Simulation summary

When tetragonal ScTiAg4 (space group P4/mmm) is calculated with r²SCAN, the mean atomic volume is 17.7 A^3/atom.
We ran r2SCAN+rVV10 on tetragonal CsAgMgTe2 (space group I-4m2) and found that its mean atomic volume is 32.9 A^3/atom.
We ran r2SCAN+rVV10 on triclinic C18H20N4 (space group P-1) and found that its mean atomic volume is 8.8 A^3/atom. Measurements on it find a volume of 9.42 Å³/atom (223 K, diffraction).
We ran r2SCAN+rVV10 on triclinic AuSb2Xe2F12 (space group P-1) and found that its mean atomic volume is 17.6 A^3/atom.
When rhombohedral Y3Ir7Ga2 (space group R-3m) is calculated with r²SCAN, the mean atomic volume is 17.4 A^3/atom.
When RbAuTlSb (space group Amm2) is calculated with r2SCAN+rVV10, the mean atomic volume is 32.6 A^3/atom.
We ran r²SCAN on tetragonal LaAgZnAl2 (space group I-4m2) and found that its mean atomic volume is 20.9 A^3/atom.
When cubic Ba2LaNbO6 (space group Pn-3) is calculated with r²SCAN, the mean atomic volume is 16.3 A^3/atom. Measurements on Ba2LaNbO6 (C2/m) find a volume of 15.61 Å³/atom (300 K, diffraction).
We ran r²SCAN on monoclinic Na2AuGa3 (space group Cm) and found that its mean atomic volume is 20.3 A^3/atom.
When Y2Pd3Au3 (space group R32) is calculated with r²SCAN, the mean atomic volume is 19.1 A^3/atom.
When trigonal AcUHfO6 (space group P-31c) is calculated with r2SCAN+U, the mean atomic volume is 16.2 A^3/atom.
When monoclinic Ca2BiF (space group P2_1/c) is calculated with r2SCAN+rVV10, the mean atomic volume is 25.9 A^3/atom.
When tetragonal CaY4Te5 (space group I4/m) is calculated with r2SCAN+rVV10, the mean atomic volume is 29.3 A^3/atom.
When SrPt2GaGe (space group P4/nmm) is calculated with r²SCAN, the mean atomic volume is 19.8 A^3/atom.
When orthorhombic Y2ZnGe3 (space group Pnma) is calculated with r²SCAN, the mean atomic volume is 20.9 A^3/atom.
We ran r²SCAN on Hf2MoRu (space group P4/mmm) and found that its mean atomic volume is 17.4 A^3/atom.
When triclinic Mn2FeSnO6 (space group P1) is calculated with r2SCAN+U, the mean atomic volume is 11.1 A^3/atom.
We ran r2SCAN+rVV10 on monoclinic Na6Br5Cl (space group C2/m) and found that its mean atomic volume is 25.0 A^3/atom.
We ran r²SCAN on monoclinic K5TeO6 (space group C2/m) and found that its mean atomic volume is 17.4 A^3/atom.
We ran r2SCAN+U on rhombohedral Mg2MnPuO6 (space group R3) and found that its mean atomic volume is 11.2 A^3/atom.
When orthorhombic YSi (space group Cmcm) is calculated with r²SCAN, the mean atomic volume is 21.8 A^3/atom.
When Cs3Y3ZrS8 (space group R-3m) is calculated with r2SCAN+rVV10, the mean atomic volume is 29.5 A^3/atom.
When monoclinic UZrS4 (space group C2/m) is calculated with r2SCAN+rVV10, the mean atomic volume is 25.2 A^3/atom.
We ran r²SCAN on orthorhombic Ca3Ag5Ga6 (space group Immm) and found that its mean atomic volume is 20.1 A^3/atom.